Simulation summary

r2SCAN run on As₃GaIn₄Sb₂ (space group Imm2, No. 44), (010) biaxial strain, ε∥ = +2.25%, ε⊥ = 0 finished: N(E) within ~0.2 eV of EF = 0.539 states/eV per atom, strain energy per atom = 11.30 meV per atom, half-trace of the in-plane stress tensor (compression negative) = 3.086 GPa
WC run on Al₂Pu (space group P6/mmm, No. 191) (remark: not the ground state) finished: magnetic moment per atom = 1.71 μB per atom
HSE06+D3 run on LiAg2PCl6 (space group R3), -2% biaxial strain in the (0001) plane finished: calculated energy band gap = 4.42 eV
r2SCAN run on Sc2ZrNiCu2Al3 (space group Amm2), +2.25% biaxial strain in the (100) plane (remark: doubtful) finished: strain energy per atom = 2.960 meV per atom
PET-OMat-S (machine-learned potential) run on EuNiSn₃ (space group I4mm, No. 107) finished: lowest Γ-point phonon frequency excluding acoustic modes (imaginary reported as negative) = 56.37 cm-1
PET-OMAD-S (machine-learned potential) run on Bi₃Sb₂Se (space group Immm, No. 71) finished: V/N = 29.9 Å³/atom
PET-OMat-S (machine-learned potential) run on CN₂V₂W (space group I4/mmm, No. 139) finished: modulus of rigidity (Hill average) = 142.1 GPa, E_Hill = 368.0 GPa, maximum zone-centre vibrational frequency of the computational cell = 657.9 cm-1, ν_VRH = 0.295, polycrystalline longitudinal elastic wave velocity vl = 7.168 km/s, shear sound speed (polycrystalline) = 3.863 km/s
r2SCAN+rVV10 run on ZrS₃ (zirconium trisulfide) (space group P2₁/m, No. 11) finished: calculated minimum direct band gap = 1.501 eV [experimental value: smallest direct gap = 2.57 eV (ZrSe3 type, single crystal, E perpendicular to b, optical absorption)]
LDA (VWN) run on PrSbSc (space group I4/mmm, No. 139) finished: magnetic moment per atom = 1.11 μB per atom
LDA run on Pb₂SSe (space group R3m, No. 160) finished: single-crystal elastic constant C13 = 45.84 GPa, single-crystal elastic constant C33 = 111.6 GPa, single-crystal elastic constant C44 = 32.49 GPa, ν_VRH = 0.332
PET-OMAD-S (machine-learned potential) run on Ga5N2As2Sb (space group R3m) finished: formation energy per atom = -0.02 eV atom⁻¹
PBEsol run on Fe₄Pd₃Pt (space group I4/mmm, No. 139), FM finished: N(E) within ~0.4 eV of EF = 0.742 states/eV per atom, spin polarisation of the electronic states near the Fermi level = -51.12 %, largest atomic spin magnetic moment = 2.871 Bohr magnetons
DD-r2SCANH run on GaSF (space group P3m1) finished: calculated minimum direct band gap = 5.691 eV
revM11 run on C₂H₆Cl₅SeTa (space group Cmc2₁, No. 36), at 0.5 GPa finished: calculated energy band gap = 8.57 eV
PBEsol run on Ba₂CaO₆Ta (space group C2/m, No. 12), +0.5% biaxial strain parallel to (001) finished: calculated energy band gap = 0.00 eV
MACE-MPA-0 (machine-learned potential) run on KCd2Zn2As3 (space group R-3m) finished: lowest Γ-point phonon frequency excluding acoustic modes (imaginary reported as negative) = 21.09 cm-1
HSE06+D3(BJ) run on α-Bi₂O₅Se, +1.5% biaxial strain parallel to (010) finished: calculated energy band gap = 4.18 eV
SCAN run on Ge₃O₈Sn₅ (space group P4mm, No. 99), P4mm ordering, 33% unlike pairs (remark: doubtful: it includes the strain energy of another functional's geometry) finished: relative energy vs. the P4mm ordering with 50% heteroatomic pairs = 4.017 meV per atom
PET-OMat-S (machine-learned potential) run on Nb₄Pb₃ (space group I4/mmm, No. 139) finished: bulk modulus K = 68 GPa
LDA run on NpOs2Si2 (space group I4/mmm) finished: magnetic moment per atom = 0.62 μB per atom
r2SCAN run on Mn2InAl (space group P4/mmm) (remark: doubtful: the cells may differ in a second way, such as a distortion that only some of them made, so their differences needn't come from the stated change) finished: formation energy per atom = -0.12 eV atom⁻¹
PBEsol run on Cu₆MnNi₅ (space group Immm, No. 71) (remark: without LO-TO splitting) finished: ω_max(Γ) = 287 cm-1
r2SCAN run on Ag₈HfZr (space group C2/m, No. 12) (remark: without LO-TO splitting) finished: ω_max(Γ) = 209 cm-1
r2SCAN run on BiNb₄Sb₃Sn₄ (space group I4mm, No. 107) finished: calculated energy band gap = 0.00 eV
HISS run on C₈H₉NOS (space group P1̄, No. 2), at 3 GPa finished: calculated energy band gap = 4.81 eV
PBEsol run on GeMnRhRu (space group F4̄3m, No. 216), -1% biaxial strain parallel to (001) finished: N(E) within ~0.2 eV of EF = 0.586 states/eV per atom, average electron speed at the Fermi level = 2.295 10⁵ m/s, spin polarisation of the electronic states near the Fermi level = 95.18 %, largest atomic spin magnetic moment = 3.313 Bohr magnetons, MAE per atom (> 0 for easy axis) = 0.014 meV per atom, magnetocrystalline anisotropy energy per unit volume (positive values favor an easy axis) = 0.175 MJ/m³
SevenNet-0 (machine-learned potential) run on MnP₂W (space group P6₃/mmc, No. 194) finished: modulus of rigidity (Hill average) = 34.88 GPa, E_Hill = 98.25 GPa, single-crystal elastic constant C11 = 162.3 GPa, single-crystal elastic constant C12 = 152.6 GPa, single-crystal elastic constant C13 = 197.4 GPa, single-crystal elastic constant C33 = 445.6 GPa
OFR2 run on NiV₅ (space group P6₃/mmc, No. 194), +5.4% shear, axes [11̄00] and [0001] finished: N(E) within ~0.4 eV of EF = 1.185 states/eV per atom
r2SCAN+D3(BJ) run on SiO₂ (silica) (space group C2/m, No. 12) finished: calculated minimum direct band gap = 7.131 eV [experimental value: SiO2 (P42/mnm): optical gap = 8.75 eV (single crystal, 290 K, optical absorption threshold)]
PBEsol run on Li₃Sc₄Zn (space group P4/mmm, No. 123), with the lattice vectors of Sc₄Pd₃Zn finished: average nearest-neighbor distance ⟨dNN⟩ = 2.826 angstrom, Li-site bond length averaged over the 8 nearest neighbours = 2.848 angstrom
r2SCAN run on Ga₂Se₆Zn₃ (space group R3, No. 146), +1% biaxial strain parallel to (101̄0) finished: electron effective mass m* = 0.17 m_e
CHGNet 0.3.0 (machine-learned potential) run on Mo2As3 (space group C2/m), -2% uniaxial strain along [001] finished: strain energy per atom = 0.742 meV per atom, uniaxial stress (+ tensile, − compressive) = -1.189 GPa